[DFT (LDA)] rhombohedral TiMoC2 (11-20) surface (space group R-3m), 7.6 Å thick film: work function = 4.32 eV
[DFT (r2SCAN)] Sb4Se3Te3 (space group C2/m), (010) surface, 6.2 Å film: work function = 4.85 eV
[DFT-PBEsol] tetragonal Pb2SnSe3 (100) surface (space group I4/mmm), 6.4 Å thick film (remark: doubtful): work function = 4.23 eV
[PW91] tetragonal ordered Ta0.5Nb0.5C (110) surface (space group P4/mmm), 4.4 Å thick film: work function = 3.46 eV
[DFT (r2SCAN)] orthorhombic PtAgCu2 (110) surface (space group Pmm2), 4.4 Å thick film: work function = 5.03 eV
[rSCAN] C54 TiGe2 (space group Fddd), (010) surface, 10.7 Å film: work function = 4.75 eV
[DFT (LDA)] trigonal TiPI (space group P3m1), nanosheet, 3-layer-thick film (remark: doubtful): work function = 3.84 eV
[DFT-PBE] trigonal Te (0001) surface (space group P3_121), 11.9 Å thick film: work function = 5.53 eV [experiment: Te (P3121): work function = 4.73 eV (thermal work function)]
[DFT (r2SCAN)] NiAs-type CrTe (11-20) surface, 8.1 Å thick film: work function = 4.34 eV
[DFT-PBE] TaSe2, nanosheet: work function = 5.40 eV
[DFT-PBEsol] MnCo (space group Pm-3m), (110) surface, 7.9 Å film: work function = 4.84 eV
[optB88-vdW] C49 TiSi2 (001) surface, 5.3 Å thick film: work function = 4.66 eV [experiment: TiSi2 (Fddd): work function = 3.95 eV]
[DFT-PBEsol] orthorhombic WGeSi (001) surface (space group Cmcm), 9.2 Å thick film: work function = 4.49 eV
[DFT-PBEsol] monoclinic Y2Sc3N5 (100) surface (space group C2/m), 4.7 Å thick film: work function = 3.20 eV
[DFT-PBEsol] orthorhombic MnCoNi2B2 (110) surface (space group Fmm2), 7.2 Å thick film: work function = 4.59 eV
[DFT-PBEsol] orthorhombic ordered Ta0.5Nb0.5N (100) surface (space group Imm2), 4.4 Å thick film: work function = 4.05 eV
[r2SCAN+SOC] PtPdSi2 (space group Pmc21), (010) surface, 17.8 Å film: work function = 4.80 eV
[rev-vdW-DF2] Mg2ZnPd (space group Fm-3m), (110) surface, 9.1 Å film: work function = 3.98 eV
[DFT-PBE] TiCrH (space group Amm2), (110) surface, 7.5 Å film (remark: doubtful): work function = 3.53 eV
[revPBE] orthorhombic MnCoPdNi (110) surface (space group Pmm2), 6.4 Å thick film: work function = 4.37 eV
[DFT (r2SCAN)] tetragonal ordered Mg0.5Hg0.5S (110) surface (space group P4/mmm), 10.9 Å thick film: work function = 5.02 eV
[DFT (LDA)] GaSbTe3 (space group R3m), sheet, 1 layer (remark: doubtful): work function = 4.84 eV
[r2SCAN+D3(BJ)+SOC] monoclinic ZrSnSe4 (space group P2/m), nanosheet, 2-layer-thick film: work function = 6.05 eV
[r2SCAN+rVV10] monoclinic ordered TiSi0.5Ge0.5 (100) surface (space group C2/m), 8.7 Å thick film: work function = 3.80 eV
[DFT-PBE] CuNiAl (space group I4mm), (100) surface, 4.4 Å film: work function = 4.41 eV
[DFT-PBE] Mn2PAsS6, neutral S vacancy (next to 1 P) in a sheet, 30-atom cell (remark: doubtful): work function = 4.83 eV
[DFT-PBE] monoclinic W2MoSi6 (110) surface (space group C2/m), 8.5 Å thick film: work function = 4.61 eV
[DFT (r2SCAN)] fluorite-type CoSi2 (110) surface (space group Fm-3m), 9.4 Å thick film: work function = 4.96 eV [experiment: CoSi2 (Fm-3m): work function = 4.77 eV (photoemission in ultrahigh vacuum)]
[DFT-PBEsol] Pt2Mo-type VNi2 (010) surface, 8.8 Å thick film: work function = 4.61 eV
[DFT-PBEsol] AuCuSb2 (space group P-3m1), (10-10) surface, 14.8 Å film: work function = 4.42 eV
[DFT-PBE] CoPt, (001) film, about 9 Å thick ({10-10} on the underlying hexagonal axes): work function = 5.27 eV
[r2SCAN+rVV10] monoclinic MoReS4 (space group C2/m), nanosheet, 1L nanosheet: work function = 4.65 eV